## MgSe in P4/nmm
HSE06+D3 results
remark: doubtful: two programs disagree under rev-vdW-DF2
unit cell dimension c: 4.487 Å

## NaDyS2 in R-3m, +2% biaxial strain in the (11-20) plane
DFT (PBEsol) results
remark: doubtful
unit cell dimension c: 20.12 Å
strain component in the direction normal to (11-20): -0.954 %
observed: unstrained NaDyS2 (R-3m): a = 3.979, c = 19.898 Å (powder, diffraction)

## strontium calcium oxide (SrCaO2) in R-3m, no. 166, under biaxial strain of -4.5% in the (11-20) plane
r2SCAN meta-GGA results
unit cell dimension c: 16.55 Å
ρ_calc: 4.529 g/cm3
average nearest-neighbor distance ⟨dNN⟩: 2.353 Å
shortest bond length from Ca to its first coordination sphere: 2.321 Å
maximum first-shell bond length around calcium: 2.443 Å
strain component in the direction normal to (11-20): 3.246 %

## Rb2GeF4Br2 in I4/mmm, no. 139, under biaxial strain of +1.5% in the (100) plane
r2SCAN meta-GGA results
unit cell dimension c: 9.080 Å
ρ_calc: 3.462 g/cm3
average nearest-neighbor distance ⟨dNN⟩: 2.190 Å
shortest bond length from Rb to its first coordination sphere: 2.860 Å
maximum first-shell bond length around rubidium: 2.877 Å
strain component in the direction normal to (100): -0.786 %

## LiNbO3-type MgTiO3 in R3c, no. 161, under biaxial strain of -1% in the (10-10) plane
r2SCAN meta-GGA results
unit cell dimension c: 13.60 Å
ρ_calc: 3.966 g/cm3
average nearest-neighbor distance ⟨dNN⟩: 1.883 Å
shortest bond length from O to its first coordination sphere: 1.844 Å
maximum first-shell bond length around oxygen: 2.149 Å
strain component in the direction normal to (10-10): 0.737 %
observed: MgTiO3 (LiNbO3-type, R3c): a = 5.077, c = 13.716 Å (quenched from 21 GPa and 1600 °C, measured at ambient pressure, powder X-ray diffraction); unstrained MgTiO3 (R-3): density 3.91 g/cm³ (single crystal, synthetic crystals, specific gravity)

## lithium barium thallium antimonide (LiBaTlSb2) in I-4m2, no. 119
r2SCAN meta-GGA results
remark: doubtful
unit cell dimension c: 14.12 Å

## LuSb2O4Cl in P4/mmm, no. 123, under biaxial strain of +1.6% in the (100) plane
r2SCAN meta-GGA results
unit cell dimension c: 8.895 Å
ρ_calc: 6.868 g/cm3
average nearest-neighbor distance ⟨dNN⟩: 2.318 Å
shortest bond length from Sb to its first coordination sphere: 2.141 Å
maximum first-shell bond length around antimony: 2.168 Å
strain component in the direction normal to (100): -1.174 %

## NaLiTeO4 in I-4, +1.6% uniaxial strain along [110]
HSE06 hybrid DFT results
remark: doubtful: two programs disagree under PBEsol
unit cell dimension c: 7.995 Å

## silver copper chloride (Ag3CuCl4) in I-42m, no. 121, under biaxial strain of +3.6% in the (100) plane
HSE06 hybrid DFT results
unit cell dimension c: 12.16 Å
ρ_calc: 4.269 g/cm3
average nearest-neighbor distance ⟨dNN⟩: 2.470 Å
shortest bond length from Ag to its first coordination sphere: 2.629 Å
maximum first-shell bond length around silver: 2.633 Å
strain component in the direction normal to (100): -6.359 %

## HgZn3STe3 in P3m1, no. 156, under biaxial strain of +2.4% in the (10-10) plane
r2SCAN meta-GGA results
unit cell dimension c: 14.46 Å
ρ_calc: 5.889 g/cm3
average nearest-neighbor distance ⟨dNN⟩: 2.573 Å
shortest bond length from S to its first coordination sphere: 2.356 Å
maximum first-shell bond length around sulfur: 2.592 Å
strain component in the direction normal to (10-10): -2.086 %

## Cu4SSeTe2 in P3m1, no. 156, under biaxial strain of +3% in the (10-10) plane
r2SCAN meta-GGA results
unit cell dimension c: 13.85 Å
ρ_calc: 5.912 g/cm3
average nearest-neighbor distance ⟨dNN⟩: 2.382 Å
shortest bond length from Se to its first coordination sphere: 2.333 Å
maximum first-shell bond length around selenium: 2.404 Å
strain component in the direction normal to (10-10): -4.460 %

## Zr4AgGa intermetallic in I422, no. 97, [100] axis strained uniaxially by -0.8%
r2SCAN meta-GGA results
unit cell dimension c: 5.196 Å
ρ_calc: 7.239 g/cm3
average nearest-neighbor distance ⟨dNN⟩: 2.818 Å
shortest bond length from Ag to its first coordination sphere: 2.598 Å
maximum first-shell bond length around silver: 2.937 Å
mean transverse normal strain: 0.297 %

## bismuth indium sulfide (BiInS3) in P21/m, no. 11, under biaxial strain of +0.8% in the (010) plane
r2SCAN meta-GGA results
remark: doubtful: two programs disagree under PBEsol
unit cell dimension c: 10.11 Å

## Cs2MgI2Cl2 in I4/mmm, -1.5% uniaxial strain along [100]
r2SCAN meta-GGA results
unit cell dimension c: 18.58 Å
ρ_calc: 3.914 g/cm3
average nearest-neighbor distance ⟨dNN⟩: 2.981 Å
shortest bond length from Cl to its first coordination sphere: 2.618 Å
maximum first-shell bond length around chlorine: 2.681 Å
mean transverse normal strain: 0.516 %

## Pb3SnSe3Te in R3m, no. 160, under biaxial strain of -3% in the (0001) plane
r2SCAN meta-GGA results
remark: doubtful: the cell's symmetry or starting geometry may have kept it from a lower structure
unit cell dimension c: 44.46 Å
ρ_calc: 7.838 g/cm3
average nearest-neighbor distance ⟨dNN⟩: 3.048 Å
shortest bond length from Pb to its first coordination sphere: 3.042 Å
maximum first-shell bond length around lead: 3.223 Å
strain component in the direction normal to (0001): 2.695 %

## KClF6 in R-3, no. 148, [11-20] axis strained uniaxially by +1.5%
r2SCAN meta-GGA results
unit cell dimension c: 7.094 Å
ρ_calc: 2.761 g/cm3
average nearest-neighbor distance ⟨dNN⟩: 1.928 Å
shortest bond length from F to its first coordination sphere: 1.795 Å
maximum first-shell bond length around fluorine: 1.797 Å
mean transverse normal strain: -0.310 %

## mercury nitride (HgN2) in C2/m, no. 12
DFT (PBEsol) results
remark: doubtful
unit cell dimension c: 7.826 Å

## indium gallium fluoride (In2GaF5) in I4mm, no. 107, [110] axis strained uniaxially by +2%
r²SCAN+rVV10 results
remark: doubtful
unit cell dimension c: 8.788 Å
shortest bond length from Ga to its first coordination sphere: 1.791 Å

## Rb2ZnGeSe4 in I-42m, no. 121, under biaxial strain of -1% in the (100) plane
r2SCAN meta-GGA results
unit cell dimension c: 6.557 Å
ρ_calc: 4.621 g/cm3
average nearest-neighbor distance ⟨dNN⟩: 2.621 Å
shortest bond length from Zn to its first coordination sphere: 2.504 Å
maximum first-shell bond length around zinc: 2.504 Å
strain component in the direction normal to (100): 0.562 %

## magnesium zinc oxide (Mg4ZnO5) in I4/m, no. 87, under biaxial strain of +1.5% in the (100) plane
r2SCAN meta-GGA results
unit cell dimension c: 4.272 Å
ρ_calc: 4.227 g/cm3
average nearest-neighbor distance ⟨dNN⟩: 2.082 Å
shortest bond length from Zn to its first coordination sphere: 2.116 Å
maximum first-shell bond length around zinc: 2.175 Å
strain component in the direction normal to (100): -0.960 %

## NaTlSeTe in I212121, no. 24
DFT (PBEsol) results
remark: doubtful
unit cell dimension c: 11.59 Å

## NiAs-type SnCu, under biaxial strain of +1.2% in the (10-10) plane
r2SCAN meta-GGA results
unit cell dimension c: 5.073 Å
ρ_calc: 8.048 g/cm3
average nearest-neighbor distance ⟨dNN⟩: 2.619 Å
shortest bond length from Sn to its first coordination sphere: 2.702 Å
maximum first-shell bond length around tin: 2.706 Å
strain component in the direction normal to (10-10): -1.233 %
observed: unstrained SnCu (NiAs type, P63/mmc): a = 4.198, c = 5.096 Å

## rubidium cadmium yttrium fluoride (RbCdYF6) in P312, no. 149
r2SCAN meta-GGA results
remark: doubtful: two programs disagree under PBEsol
unit cell dimension c: 5.741 Å

## beryllium zinc oxide (BeZnO2) in I-42d, no. 122, under biaxial strain of +1% in the (100) plane
r2SCAN meta-GGA results
unit cell dimension c: 8.011 Å
ρ_calc: 4.856 g/cm3
average nearest-neighbor distance ⟨dNN⟩: 1.744 Å
shortest bond length from Be to its first coordination sphere: 1.665 Å
maximum first-shell bond length around beryllium: 1.670 Å
strain component in the direction normal to (100): -1.061 %

## Si2GeSn in P3m1, no. 156, under biaxial strain of -3% in the (10-10) plane
r2SCAN meta-GGA results
unit cell dimension c: 6.556 Å
ρ_calc: 4.464 g/cm3
average nearest-neighbor distance ⟨dNN⟩: 2.411 Å
shortest bond length from Sn to its first coordination sphere: 2.530 Å
maximum first-shell bond length around tin: 2.547 Å
strain component in the direction normal to (10-10): 1.655 %

## N in Immm, no. 71, at 1.5 GPa
r²SCAN+D3(BJ) results
remark: doubtful: two programs disagree under rev-vdW-DF2
unit cell dimension c: 4.521 Å

## BaMgAl3 intermetallic in I-4m2, no. 119, [100] axis strained uniaxially by +2%
r2SCAN meta-GGA results
unit cell dimension c: 11.72 Å
ρ_calc: 3.160 g/cm3
average nearest-neighbor distance ⟨dNN⟩: 2.906 Å
shortest bond length from Ba to its first coordination sphere: 3.553 Å
maximum first-shell bond length around barium: 3.772 Å
mean transverse normal strain: -0.428 %

## Zr2AsP in R3m
DFT (PBEsol) results
remark: doubtful
unit cell dimension c: 19.28 Å

## ZnN6 in C2, -0.8% biaxial strain in the (001) plane
r2SCAN meta-GGA results
remark: doubtful: two programs disagree under PBEsol
unit cell dimension c: 7.229 Å
shortest bond length from N to its first coordination sphere: 1.133 Å

## Sn2SSeTe2 in C2, no. 5
DFT (PBEsol) results
remark: doubtful
unit cell dimension c: 4.942 Å

## beryllium lead antimonide (BePbSb2) in I-42d, no. 122, under biaxial strain of +2% in the (100) plane
r2SCAN meta-GGA results
unit cell dimension c: 12.64 Å
ρ_calc: 6.372 g/cm3
average nearest-neighbor distance ⟨dNN⟩: 2.597 Å
shortest bond length from Sb to its first coordination sphere: 2.484 Å
maximum first-shell bond length around antimony: 2.487 Å
strain component in the direction normal to (100): -1.886 %

## Na2SnGeCl6 in R3, no. 146
r2SCAN meta-GGA results
remark: doubtful: two programs disagree under PBEsol
unit cell dimension c: 19.66 Å